{"formula": "antiperovskite AlCTi3", "xc": "DFT-r2SCAN", "lowest optical phonon frequency at Γ (imaginary shown as negative) [1/cm]": 222.0}
{"formula": "Cu3Ni3Sn2", "sg": "R-3m", "case": "under an applied pressure of 5 GPa", "xc": "PET-OMat-S (machine-learned potential)", "cell volume per atom [A^3/atom]": 13.2}
{"formula": "BaBiNa", "sg": "P-62m", "xc": "SevenNet-0 (machine-learned potential)", "cell volume per atom [A^3/atom]": 38.3, "experiment": "volume = 36.16 Å³/atom (diffraction)"}
{"formula": "In2N5Sc2Y", "sg": "R-3m", "case": "under biaxial strain of +1% in the (11-20) plane", "xc": "MACE-MPA-0 (machine-learned potential)", "strain energy [meV atom⁻¹]": 2.446, "⟨σ_∥⟩ (tension positive) [GPa]": 3.030}
{"formula": "BaNb2O6Sr", "sg": "Fm-3m", "xc": "DFT-PBE", "density of states within about 0.2 eV of the Fermi energy [states/eV per atom]": 0.242}
{"formula": "ordered Ga0.5Al0.5", "sg": "Cmmm", "xc": "PET-OMAD-S (machine-learned potential)", "E_f [eV/atom]": 0.06}
{"formula": "ordered In0.5Al0.5Sb", "sg": "P-4m2", "case": "under an applied pressure of 2 GPa", "xc": "CHGNet 0.3.0 (machine-learned potential)", "remark": "doubtful: it relaxed to a cell whose proportions differ from the given one's by over 8%; without LO-TO splitting", "ω_max(Γ) [1/cm]": 239}
{"formula": "GaInSeTe", "sg": "R3m", "case": "under biaxial strain of -3% in the (0001) plane", "xc": "HSE06@PBE", "calculated energy band gap [eV]": 1.34}
{"formula": "In2O6SiZn", "sg": "R-3", "case": "+3% (0001) biaxial strain, out-of-plane dimension fixed", "xc": "DFT-PBE", "strain energy [meV atom⁻¹]": 23.05, "⟨σ_∥⟩ (tension positive) [GPa]": 11.01}
{"formula": "Ge2HfO6Zr", "sg": "Pmm2", "xc": "HSEsol", "calculated energy band gap [eV]": 2.25}
{"formula": "Mo3SSe5", "sg": "P3m1", "xc": "DFT-r2SCAN", "remark": "doubtful: it includes the strain energy of another functional's geometry", "E_f [eV/atom]": -0.52}
{"formula": "CsGa7", "sg": "R-3m", "case": "+1% uniaxial strain parallel to [0001]", "xc": "WC", "density of states within about 0.4 eV of the Fermi energy [states/eV per atom]": 0.203}
{"formula": "ordered Ge0.5Si2.5N4", "sg": "Pm", "case": "+1.5% uniaxial strain parallel to [010]", "xc": "PET-MAD-S 1.6 (machine-learned potential)", "cell volume per atom [A^3/atom]": 10.8}
{"formula": "Hf3SnZr4", "sg": "Pmm2", "xc": "DFT-PBE", "lattice constant a [Å]": 3.230, "b-axis length [Å]": 10.20, "lattice parameter c [Å]": 5.537, "theoretical density [g cm⁻³]": 9.274, "mean nearest-neighbour distance [Å]": 3.133}
{"formula": "monoclinic HfO2", "xc": "DFT-HSE06", "calculated min. direct gap [eV]": 5.733, "experiment": "smallest direct gap = 5.61 eV (monoclinic, powder, 300 K, diffuse reflectance)"}
{"formula": "Cl8HfSn", "sg": "P2", "case": "-4.5% uniaxial strain parallel to [100]", "xc": "PBE+D3(BJ)", "cell volume per atom [A^3/atom]": 26.8}
{"formula": "In6SSe5", "case": "freestanding sheet, isotropic in-plane strain of -1%", "xc": "DFT-PBE", "remark": "doubtful", "electron affinity χ [eV]": 4.42}
{"formula": "Ga4HoIn4Ni4", "sg": "I4/mmm", "xc": "DFT-PBE", "E_f [eV/atom]": -0.21}
{"formula": "SrCaHfBiO6", "sg": "F-43m", "xc": "PET-OMat-S (machine-learned potential)", "remark": "without LO-TO splitting", "ω_max(Γ) [1/cm]": 786}
{"formula": "ordered Hg0.5Zn0.5O", "sg": "Cmmm", "case": "+3.6% uniaxial strain parallel to [100]", "xc": "DFT-PBE", "calculated energy band gap [eV]": 0.00}
{"formula": "L10 FePd", "case": "spin-unpolarized", "xc": "SCAN", "density of states within about 0.4 eV of the Fermi energy [states/eV per atom]": 1.953}
{"formula": "Pd", "sg": "Fm-3m", "case": "under biaxial strain of -1% in the (001) plane", "xc": "DFT-PBE", "cell volume per atom [A^3/atom]": 15.4, "experiment": "unstrained Pd (Fm-3m): volume = 14.75 Å³/atom (diffraction)"}
{"formula": "MnVZn", "sg": "Ama2", "xc": "DFT-r2SCAN", "density of states within about 0.4 eV of the Fermi energy [states/eV per atom]": 0.746}
{"formula": "AgTa2", "sg": "I4/mcm", "xc": "PET-OMat-S (machine-learned potential)", "lowest optical phonon frequency at Γ (imaginary shown as negative) [1/cm]": 32.33}